According to HSE06, 3R-copper aluminum dioxide has a theoretical energy gap of 3.49 eV. According to LDA, TiIr (P4/mmm) has an average volume per atom of 14.3 A^3/atom. In experiments on it, the volume is 15.21 Å³/atom (diffraction). At the PBEsol+DMFT level, MnPt₄Co₅ (No. 83) shows a maximum long-time d-shell magnetic moment in the paramagnetic phase of 3.353 Bohr magnetons and an instantaneous d-shell moment (maximum over sites) of 3.572 Bohr magnetons. According to MACE-MPA-0 (machine-learned potential), AgZnInTe3 (Cm) has an E_f of -0.37 eV per atom. At the HSE06 level, CoPtNi₂Si₄ (No. 107) shows a density of states N(E) averaged over approximately E_F ± 0.2 eV of 0.190 states/eV per atom. At the r²SCAN-L level, VMnFeMg (No. 131) (remark: doubtful) shows a density of states N(E) averaged over approximately E_F ± 0.4 eV of 0.690 states/eV per atom, a spin polarization near the Fermi level of -6.48 % and a maximum atom-resolved spin moment of 3.316 Bohr magnetons. At the SevenNet-l3i5 (machine-learned potential) level, AgCuSnTe₃ (No. 11) (ε_[100] = +0.8%, uniaxial) shows an E_strained − E_unstrained of 0.208 meV/atom and a uniaxial stress (+ tensile, − compressive) of 0.309 GPa. According to PET-MAD-S 1.6 (machine-learned potential), Cs₃RhCl₆ (No. 148) has a compression modulus of 17 GPa. At the MS-PBEl level, HfSnSe2Te2 (Cm) shows a density of states N(E) averaged over approximately E_F ± 0.2 eV of 0.204 states/eV per atom. According to SOGGA, RhPt₅Ag₄ (No. 123) (remark: doubtful: it includes the strain energy of another functional's geometry) has an E_f of 0.06 eV per atom. According to r²SCAN, SrNbF₆ (No. 225) has an average volume per atom of 21.2 A^3/atom. According to GGA-PBEsol, a two-dimensional (2D) nanosheet of americium(III) oxybromide (AmOBr) (remark: doubtful) has a density of states N(E) averaged over approximately E_F ± 0.2 eV of 1.667 states/eV per atom and a spin polarization near the Fermi level of 100 %. According to HSE06, ZnSi₅ (No. 65) has a theoretical energy gap of 0.00 eV. At the r²SCAN level, Ti₅Pt₄Al (No. 123) shows an E_f of -0.81 eV per atom. According to HSE12, Co₃AgAl₄ (No. 156) has a theoretical energy gap of 0.00 eV. According to TASK, AuAlSnSe₄ (No. 1) (remark: doubtful: so small a gap may close between the k-points) has a photon energy at which the absorption coefficient reaches 10 μm⁻¹ of 0.310 eV, a power reflection coefficient at 589 nm of 27.50 %, a 589 nm refractive index of 3.012, a 589 nm extinction coefficient of 0.723, a 193 nm refractive index of 2.148 and a 193 nm extinction coefficient of 1.573.